1. wurtzite GaP (space group #186), under biaxial strain of +2% in the (10-10) plane, other dimensions fixed: GGA-PBEsol (remark: without LO-TO splitting) top optical phonon 345 cm⁻¹ [lab value: unstrained GaP (zinc blende, F-43m): highest zone-centre phonon 367.3 cm⁻¹ (300 K, Raman scattering)]
2. C5Si (space group #156), -0.75% (0001) biaxial strain: Tersoff (force field) (remark: doubtful: it relaxed to a cell whose proportions differ from the given one's by over 8%) volume 8.3 Å³ per atom
3. GaAl intermetallic (space group #166), -3% (10-10) biaxial strain: GGA-PBE (remark: doubtful) energy relative to the unstrained cell 4.300 meV/atom
4. iron oxide Fe2O3 (space group #167), uniaxial strain ε = -3% along [0001]: rigid-ion Morse (force field) volume 9.4 Å³ per atom [lab value: unstrained Fe2O3 (R-3c): volume 10.06 Å³/atom (diffraction)]
5. alpha-GeTe (space group R3m): GGA-PBEsol (remark: without LO-TO splitting) top optical phonon 123 cm⁻¹ [lab value: highest zone-centre phonon 123 cm⁻¹ (Raman)]
6. Sn2CO2, sheet, +6% biaxial strain in its plane: r²SCAN lowest optical phonon at the zone centre (negative if imaginary) 123.8 cm⁻¹
7. Sc2AgTiN4 (space group P-6m2), -1.5% biaxial strain in the (0001) plane, other dimensions held: GGA-PBEsol mean distance to the nearest neighbour 2.024 Å, shortest distance from Ag to its first shell of neighbours 2.034 Å, longest distance from Ag to its first shell of neighbours 2.034 Å
8. Pb2FeSe2Te (space group #156): GGA-PBE net moment 0.62 μB per atom
9. rubidium gallium fluoride RbGaF4 (space group #119), with the lattice vectors of CsGaF4: HSE06@PBE calculated smallest direct gap 7.563 eV
10. hafnium titanium oxide Hf3TiO8 (space group #65): GGA-PBEsol energy of formation -3.42 eV per atom
11. lead niobium oxide PbNb2O6 (space group #146): MS2 calculated band gap 2.99 eV
12. Ru3Pt intermetallic (space group #221), with the lattice vectors of Fe3Pt: GGA-PBEsol mean distance to the nearest neighbour 2.607 Å, mean distance from the Ru site to its 12 nearest neighbours 2.607 Å
13. h-BN (space group P63/mmc), +1% biaxial strain in the (0001) plane: rev-vdW-DF2 mean electron mass 0.52 electron masses
14. calcium lanthanum scandium oxide CaLaScO4 (space group #107): GGA-PBE calculated smallest direct gap 3.508 eV
15. InGaPAs (space group #160): GFN1-xTB (tight binding) lowest optical phonon at the zone centre (negative if imaginary) 37.57 cm⁻¹
16. PbSiGe2 (space group #115): r²SCAN volume 26.0 Å³ per atom